First-principles data

Task: estimate the PBE result for the (001) surface of In (I4/mmm) (6.9 Å film).
Answer: surface energy 0.36 J m⁻²
Measurements on In (I4/mmm) find a mean surface energy of 0.674 J/m² (high temperature, near melting point).

Task: estimate the HSE06 result for SnSi5 (P3m1, no. 156).
Answer: calculated E_g 0.58 eV

Q: What does PBE give for the PdAu (10-10) surface (R-3m, no. 166) (5.7 Å thick film)?
A: The density of states within about 0.2 eV of the Fermi energy is 0.990 states/eV per atom.

Task: estimate the PET-OMat-S+D3(BJ) (machine-learned potential) result for ordered In0.5Ga0.5Se (P-3m1, no. 164).
Answer: lowest zone-centre optic mode frequency (negative when imaginary) 17.81 cm⁻¹

Task: estimate the PW91 result for the TiAs (11-20) surface (P6_3/mmc, no. 194) (7.3 Å thick film).
Answer: density of states within about 0.2 eV of the Fermi energy 0.849 states/eV per atom

Q: What does PBEsol give for Mo-site Ta in CaMoO4 (I4_1/a, no. 88) (doped with 25% tantalum) (remark: doubtful)?
A: The net spin magnetization integrated over the cell is 0.001 μB and the largest on-site spin moment is 0.001 μB.

Q: What does r2SCAN give for the MoSi2-type Hf2Cu (001) surface (I4/mmm, no. 139) (16.5 Å thick film) (remark: doubtful: it includes the strain energy of another functional's geometry)?
A: The surface energy is 2.77 J m⁻².

Task: estimate the PBEsol result for the (100) surface of lautite (CuAsS) (Pnma) (5.6 Å film).
Answer: EA 4.23 eV

Task: estimate the HSE06@PBE result for the HfMoO5 (010) surface (Cm, no. 8) (5.7 Å thick film).
Answer: EA 3.92 eV

Q: What does MACE-MPA-0 (machine-learned potential) give for Ru7Rh3 (P3m1, no. 156)?
A: The isotropic shear modulus μ (Hill approximation) is 183.9 GPa, the Young's modulus (Voigt–Reuss–Hill average) is 464.6 GPa, the C11 is 628.7 GPa, the C12 is 204.2 GPa, the C13 is 183.6 GPa and the C33 is 554.7 GPa.

Task: estimate the LDA result for the (100) surface of CaMnO3 (Pnma) (8.0 Å film) (remark: not the ground state).
Answer: largest on-site spin moment 2.918 μB

Task: estimate the PBEsol result for B substituting for Be in BeTeO4 (I-4) (1 in 5).
Answer: substitutional energy 0.91 eV

Task: estimate the r2SCAN+D3(BJ) result for LiAuI4 (P21/c).
Answer: atomic volume 33.6 Å³/atom
In experiments on LiAuI4 (P21/c), the volume is 33.09 Å³/atom (diffraction).

Task: estimate the r2SCAN+rVV10 result for the (001) surface of rock-salt ThN (Fm-3m) (5.1 Å film) (remark: doubtful: it includes the strain energy of another functional's geometry).
Answer: surface energy 1.50 J m⁻²

Task: estimate the r2SCAN+rVV10 result for the NiCu2Al4 (11-20) surface (R3m, no. 160) (5.5 Å thick film) (remark: doubtful).
Answer: density of states within about 0.2 eV of the Fermi energy 0.500 states/eV per atom

Q: What does PBEsol give for the YGa3 (0001) surface (P6_3/mmc, no. 194) (9.0 Å thick film)?
A: The nearest-neighbor distance averaged over all atoms is 2.799 angstrom, the film thickness (nucleus to nucleus) is 6.782 angstrom and the shortest interatomic distance is 2.725 angstrom.